compound	space group	case	measured	theory	remark	cell volume per atom [Å3/atom]
lutetium orthotantalate	P$\bar{4}$m2	-	LuTaO4 (P2/c): volume 11.92 Å³/atom (diffraction)	GGA-PBEsol	-	11
Hf$_2$Ti$_2$CrC$_5$	R$\bar{3}$m	-1% (0001) biaxial strain	-	GGA-PBEsol	-	10
γ-MgH2	Pbcn	started as Pbcn	MgH2 (P42/mnm): volume 10.27 Å³/atom (diffraction)	vdW-DF	-	10
Mn3Co	P4/mmm	+3% biaxial strain in the (001) plane	-	GGA-PBE	doubtful	12
Lu$_2$SSe$_2$	P$\bar{6}$m2	-	-	GGA-PBE	-	28
Cd$_8$S$_2$Se$_3$Te$_3$	Pm	-	-	GGA-PBE	-	31
NbVO4	Pmn21	+0.75% uniaxial strain along [010]	-	PET-OMat-S (machine-learned potential)	-	12
rock-salt sodium bromide	Fm$\bar{3}$m	-	volume 26.65 Å³/atom (305 K, diffraction)	PET-OMAD-S+D3(BJ) (machine-learned potential)	-	25
BaReO$_3$	P6$_3$mc	-1% (0001) biaxial strain	-	GGA-PBEsol	-	15
Cd4HgSe5	R3m	-	-	PW91	-	30
TiO2	Fd-3m	-	TiO2 (P42/mnm): volume 10.41 Å³/atom (diffraction)	Buckingham (force field)	-	25
TaWSe$_4$	P$\bar{3}$m1	-	-	PBE+D3(BJ)	-	21
FeCoPtNi	Pmm2	under uniaxial strain of -0.8% in the [010] direction	-	PET-OMat-S (machine-learned potential)	-	12
GaAl$_3$PSb$_2$As	Pm	-	-	GGA-PBEsol	-	25
CoAl$_2$	P$\bar{3}$m1	antiferromagnetic order between adjacent (0001) planes	-	DFT-LDA	-	13
W$_3$ReO$_{12}$	P4/mmm	-	-	GGA-PBEsol	-	14
YSc2InN4	I-4m2	+1% biaxial strain in the (001) plane	-	GGA-PBE	-	13
SnGe3Si12	R3m	+1.5% biaxial strain in the (0001) plane	-	DFT-LDA	-	21
epsilon-gallium monoselenide	-	-	volume 24.14 Å³/atom (diffraction)	DFT-LDA	-	24
CuCl	Fm-3m	-	CuCl (P63mc): volume 21.25 Å³/atom (diffraction)	GFN1-xTB (tight binding)	-	17
low-cristobalite gallium(III) phosphate	-	under uniaxial strain of -0.8% in the [010] direction	unstrained GaPO4 (C2221): volume 13.89 Å³/atom (diffraction)	GGA-PBEsol	-	14
CuTaTe3	Amm2	-	-	PET-OMAD-S (machine-learned potential)	-	24
In$_4$Te$_2$SeS	P3m1	-	-	r2SCAN+D3(BJ)	-	32
Ag2NiSn	Pmmn	at 10 GPa	-	SevenNet-0 (machine-learned potential)	-	16
PbCaSn$_2$O$_6$	P4/mmm	-	-	DFT-LDA	-	13
wurtzite aluminium nitride	-	-4.5% (11$\bar{2}$0) biaxial strain	unstrained AlN (P63mc): volume 10.43 Å³/atom (diffraction)	SevenNet-l3i5+D3(BJ) (machine-learned potential)	-	10
PbGeC$_2$	P$\bar{4}$m2	-	-	r²SCAN	-	15
hcp Ir	P63/mmc	+3% biaxial strain in the (11-20) plane	unstrained Ir (Fm-3m): volume 14.15 Å³/atom (diffraction)	GFN1-xTB (tight binding)	doubtful	16
Ti$_4$Hf$_4$CN$_7$	Amm2	at p = 5 GPa	-	GGA-PBEsol	-	10
TiSi$_4$C$_5$	P3m1	-	-	GFN1-xTB (tight binding)	-	11
AuZnAl	F$\bar{4}$3m	-	-	GGA-PBEsol	-	18
Sn$_3$S$_2$Se	P$\bar{3}$m1	under uniaxial strain of +1% in the [11$\bar{2}$0] direction	-	PET-MAD-S 1.6 (machine-learned potential)	-	26